First-principles data

- calcium zirconium trioxide in Amm2: DFT-r2SCAN computed Eg^dir 4.590 eV
- 2H-WTe2 in P63/mmc, on the lattice of ReTe2: r²SCAN+rVV10 computed Eg^dir 0.691 eV
- BiSbSe3 in P2_1/m: DFT-PBEsol computed Eg^dir 0.375 eV
- Ag2CdSiTe4 in I-4: DFT-HSE06 computed Eg^dir 1.487 eV
- ZrTi2S3Se3 in Cm, on the lattice of Hf2ZrS3Se3: r²SCAN+D3(BJ) computed Eg^dir 0.481 eV
- SrCaS2O8 in R-3, +1.6% uniaxial strain along [0001]: DFT (LDA) computed Eg^dir 5.923 eV
- ordered KInS1.5Te0.5 in C2, +2% (010) biaxial strain, out-of-plane dimension fixed: DFT-HSE06 computed Eg^dir 2.700 eV, E_strained − E_unstrained 3.993 meV atom⁻¹, average in-plane normal stress (+ tensile, − compressive) 1.007 GPa
- Ba4Hf3SnO12 in P4/mmm: DFT-r2SCAN computed Eg^dir 3.704 eV
- Hf3GeO8 in I-42m, lattice parameters set to Hf3SiO8 values: HISS+SOC computed Eg^dir 7.613 eV, modulus of rigidity (Hill average) 70.71 GPa, isotropic Young's modulus in the Voigt–Reuss–Hill (VRH) scheme 194.9 GPa, elastic stiffness constant C11 455.7 GPa, elastic stiffness constant C12 254.6 GPa, elastic stiffness constant C13 146.6 GPa
- TiZrO4 in C2/m, +3% uniaxial strain along [001], other dimensions held: DFT-HSE06 computed Eg^dir 4.963 eV, median optical transition energy 8.618 eV; vs experiment: unstrained TiZrO4 (alloy, Pbcn): band gap 3.65 eV (diffuse reflectance at room temperature)
- zirconium orthogermanate in C2/m: evGW0@r²SCAN computed Eg^dir 6.488 eV, median optical transition energy 11.78 eV
- C6Br6 in P2_1/c, +1.5% (100) biaxial strain, out-of-plane dimension fixed: HSE06+D3 computed Eg^dir 3.691 eV, hole conductivity effective mass (directional harmonic mean) 2.384 m0, E_strained − E_unstrained 0.168 meV atom⁻¹, average in-plane normal stress (+ tensile, − compressive) 0.158 GPa
- strontium orthogermanate in Fddd: HSEsol computed Eg^dir 5.176 eV
- CdGeZn2O4 in P2/m: DFT-PBEsol computed Eg^dir 1.521 eV
- C7H6N4S3 in P-1: r²SCAN+D4 computed Eg^dir 2.098 eV
- C6N4 in Pm-3m: HSE06+D3(BJ) computed Eg^dir 4.667 eV, modulus of rigidity (Hill average) 366.7 GPa, isotropic Young's modulus in the Voigt–Reuss–Hill (VRH) scheme 850.3 GPa, ΔE relative to P21/c -376.9 meV atom⁻¹, νH 0.159, vL (polycrystal) 16.46 km s⁻¹
- aluminium orthophosphate in P2_1: TPSS computed Eg^dir 6.080 eV
- C2N4O4S3 in C2/c, at 4.5 GPa: DFT (LDA) computed Eg^dir 1.511 eV
- Ca2ZrSnO6 in Pmm2: GW (G0W0 from PBEsol) computed Eg^dir 4.818 eV
- C9H8ClNO3 in P-1, at 6 GPa: DD-RSH-CAM computed Eg^dir 5.480 eV
- stannite Cu2ZnSiTe4, +1.6% biaxial strain parallel to (001): DFT-r2SCAN computed Eg^dir 0.505 eV; vs experiment: unstrained Cu2ZnSiTe4 (stannite, I-42m): band gap 1.47 eV (300 K, direct)
- Ag2CdSiS2Se2 in C2, -1.6% biaxial strain in the (001) plane: DFT-HSE06 computed Eg^dir 1.867 eV, median optical transition energy 6.548 eV
- indium oxide bromide in Pmmn, lattice parameters set to TlOBr values: DFT (LDA) computed Eg^dir 1.818 eV
- ZrTi2SnS8 in P2: HSE06+D3(BJ) computed Eg^dir 1.057 eV
- C3S8 in P-1, at 3 GPa: HSE06+D3(BJ) computed Eg^dir 2.325 eV
- BaCF in C2/m, +3% [100]/[010] shear strain: r²SCANh computed Eg^dir 4.497 eV
- NaMnPO5 in P-1, +3% shear strain between [001] and [010]: DFT-HSE06 computed Eg^dir 2.391 eV, largest local spin magnetic moment μ_spin 2.750 μB
- Cs3Na6SbAs2O12 in I222, +1.5% [010]/[001] shear strain: DFT-PBEsol computed Eg^dir 2.855 eV
- ordered WS1.5Te0.25Se0.25 in P1: B3PW91 computed Eg^dir 2.462 eV
- V2Se5 in Pmmn: r²SCAN+rVV10 computed Eg^dir 0.523 eV
- Li8SnPbO8 in Amm2: MS0 computed Eg^dir 2.508 eV
- CaAs in P-62m, +0.5% [0001] uniaxial strain: DFT-HSE06 computed Eg^dir 1.551 eV